Computed values

We ran GGA-PBEsol on PdPtSn8 (C222, #21) (+1.5% uniaxial deformation along [100]) and found that its density of electronic states g(E) within roughly 0.2 eV on either side of the Fermi level is 0.379 states/eV per atom, its elastic strain energy is 1.450 meV per atom and its longitudinal stress in uniaxial tension (+) or compression (−) is 1.313 GPa.
We ran GGA-PBEsol on B2Co3Pd (Fmm2, #42) (spin polarization neglected) (remark: doubtful) and found that its density of electronic states g(E) within roughly 0.4 eV on either side of the Fermi level is 1.268 states/eV per atom.
We ran EAM (force field) on W4Ta3 (C2/m) and found that its bulk modulus B is 256 GPa.
We ran PET-OMat-S (machine-learned potential) on NbScSi2 (Pmn21, #31) and found that its formation energy is -0.7 eV atom⁻¹.
When ZnHgSeTe (R3m) is calculated with GGA-PBEsol, the lowest optical phonon frequency at Γ (imaginary shown as negative) is 26.08 cm^-1.
We ran PW91 on CoCu2Sn (P4mm) and found that its density of electronic states g(E) within roughly 0.2 eV on either side of the Fermi level is 0.585 states/eV per atom, its average Fermi velocity is 4.061 10⁵ m/s, its spin polarisation of the electronic states near the Fermi level is -12.29 % and its maximum local spin moment is 0.748 μ_B.
We ran DFT-LDA on SnHf3Se8 (P-4) (remark: doubtful: it relaxed to a cell whose proportions differ from the given one's by over 8%) and found that its volume is 28 A^3/atom.
We ran r²SCAN on hexagonal gadolinium sesquioxide (-4.5% uniaxial deformation along [1-100]) and found that its maximum local spin moment is 6.830 μ_B, its elastic strain energy is 10.37 meV per atom and its longitudinal stress in uniaxial tension (+) or compression (−) is -5.416 GPa.
When MgMnSSe (R3m, #160) is calculated with MACE-MPA-0 (machine-learned potential) (remark: not the ground state), the shear modulus (VRH average) is 34.16 GPa, the polycrystalline Young's modulus (Hill) is 88.43 GPa, the C11 is 117.4 GPa, the C12 is 49.66 GPa, the C13 is 47.80 GPa and the C33 is 119.5 GPa.
When silver(I) metaphosphate (AgPO3) (R3m, #160) is calculated with SevenNet-l3i5 (machine-learned potential), the formation energy is -1.3 eV atom⁻¹.
When LiLaHfTiO6 (F-43m) is calculated with MACE-MPA-0 (machine-learned potential), the volume is 13 A^3/atom.
When Ba3NP (Pm-3m, #221) (at the lattice parameters of Sr3NP) is calculated with MACE-MPA-0 (machine-learned potential), the lowest optical phonon frequency at Γ (imaginary shown as negative) is -96.25 cm^-1.
When S6Sn2Zr (C2/m, #12) is calculated with r2SCAN+D3(BJ), the minimum distance from S to its nearest neighbors is 2.555 Å and the maximum first-shell S–neighbour separation r_max is 2.606 Å.
We ran GGA-PBE on RhCo2CuAl2 (P-4m2) and found that its density of electronic states g(E) within roughly 0.4 eV on either side of the Fermi level is 0.983 states/eV per atom, its spin polarisation of the electronic states near the Fermi level is -57.23 % and its maximum local spin moment is 1.650 μ_B.
We ran SevenNet-0 (machine-learned potential) on As3GaIn2 (P3m1, #156) and found that its formation energy is -0.3 eV atom⁻¹.
We ran PET-OMAD-S (machine-learned potential) on Re2MoO9 (Cmmm) and found that its volume is 15 A^3/atom.
We ran PET-MAD-S 1.6 (machine-learned potential) on tetragonal lead(II) titanate (P4mm, #99) (remark: doubtful: it relaxed to a cell whose proportions differ from the given one's by over 8%) and found that its volume is 13 A^3/atom. In the lab, it shows a volume of 12.63 Å³/atom (diffraction).
We ran PBE+D3(BJ) on SSeZn2 (P3m1, #156) (under biaxial strain of -0.5% in the (0001) plane) and found that its volume is 21 A^3/atom.
We ran SevenNet-0 (machine-learned potential) on AlCo2Ti (P4/mmm, #123) (-3% uniaxial deformation along [001]) and found that its elastic strain energy is 2.485 meV per atom and its longitudinal stress in uniaxial tension (+) or compression (−) is -2.054 GPa.
When B7N8Sc (P-6m2, #187) is calculated with PBE+D3(BJ), the density of electronic states g(E) within roughly 0.4 eV on either side of the Fermi level is 0.091 states/eV per atom.
When rock-salt baria (Fm-3m, #225) (P = 1 GPa) is calculated with PBE0@PBE, the computed bandgap energy is 4.3 eV. Experimentally, BaO (NaCl structure, Fm-3m) at ambient pressure has a band gap of 3.98 eV (2 K, direct, at X).
We ran GGA-PBE on Ge3Si7 (Cm, #8) (-2.4% uniaxial deformation along [010]) and found that its volume is 21 A^3/atom.
When Pb5Se4Te (C2/m, #12) (P = 0.5 GPa) is calculated with GGA-PBEsol, the volume is 29 A^3/atom.
We ran r²SCAN on fluorite-type scandium(II) hydride and found that its volume is 9 A^3/atom. Experiment gives ScH2 (Fm-3m) a volume of 9.12 Å³/atom (diffraction).
We ran GGA-PBE on InN4ScY2 (P2/m, #10) (under biaxial strain of -2.4% in the (001) plane) and found that its me* is 0.27 m_e.
We ran MACE-MPA-0 (machine-learned potential) on NiPtRu6 (P-6m2, #187) and found that its shear modulus (VRH average) is 158.4 GPa, its polycrystalline Young's modulus (Hill) is 407.9 GPa, its C11 is 567.1 GPa, its C12 is 215.8 GPa, its C13 is 196.2 GPa and its C33 is 532.9 GPa.
We ran HSE on Ba3O9TiZr2 (P4/mmm, #123) (+0.5% uniaxial deformation along [110]) and found that its computed minimum vertical band gap is 3.433 eV.
When Sn5Ge3 (P-43m) (+1.2% biaxial strain in the (001) plane) is calculated with GGA-PBEsol, the theoretical density is 5.524 g/cm^3, the mean distance to the closest neighbouring atom is 2.692 Å, the minimum distance from Sn to its nearest neighbors is 2.678 Å, the maximum first-shell Sn–neighbour separation r_max is 2.790 Å and the strain along the (001) plane normal is -1.150 %.
When CdO2Zn (P3m1, #156) (under biaxial strain of +1.5% in the (0001) plane) is calculated with GGA-PBE, the strain along the (0001) plane normal is -1.420 %.
We ran GFN1-xTB (tight binding) on MoS2Se2W (P3m1, #156) (under biaxial strain of -2.4% in the (0001) plane) (remark: doubtful: it relaxed to a cell whose proportions differ from the given one's by over 8%) and found that its elastic strain energy is 12.92 meV per atom and its mean in-plane normal stress in the tension-positive convention is -4.980 GPa.
We ran optB88-vdW on NbZn2 (Fd-3m, #227) and found that its volume is 15 A^3/atom. In the lab, NbZn2 (P63/mmc) shows a volume of 15.02 Å³/atom (diffraction).
We ran PET-OMAD-S (machine-learned potential) on Al3N8Ta3 (R-3m, #166) (remark: without LO-TO splitting) and found that its maximum zone-center phonon frequency (no LO-TO splitting) is 938 cm^-1.